Calculated properties

HgZn2S3(11-20) in R3m, #160, t_film = 5.8 Å | HSE | theoretical smallest direct gap: 2.938 eV
palmierite-type Ba3Nb2O8, germanium-on-niobium substitution (Ge_Nb), substitution level 1/4 | MGGAC | net spin moment of the cell: 1.02 μB | largest spin moment on one atom: 0.329 μB
BaCu2Se2 in P-3m1, (11-20) surface, 8.3 Å film | HSE | theoretical smallest direct gap: 1.880 eV [experimental value: bulk BaCu2Se2 (Pnma): band gap = 1.63 eV (diffuse reflectance)]
LiFeAs2O7 in C2, Bi substituting for As, 1 in 6 | r²SCAN | net spin moment of the cell: 15 μB | largest spin moment on one atom: 4.146 μB